Simulation summary

## LaAu2Li2 (I4/mmm), -0.8% (001) biaxial strain
HISS+SOC results
calculated band gap: 0.00 eV

## wurtzite boron phosphide (P63mc), under +4.5% shear between [1-100] and [11-20]
HSE results
calculated band gap: 1.20 eV
measured: unstrained BP (F-43m): band gap 2.0 eV (300 K)

## Rb2Ag2HfSe4 (C222)
PBE0 results
calculated band gap: 3.11 eV

## 4H-elemental silver (P63/mmc), under uniaxial strain of +2% in the [11-20] direction
HSE results
calculated band gap: 0.00 eV
measured: unstrained Ag (Fm-3m): band gap 0 eV (a metal, no gap)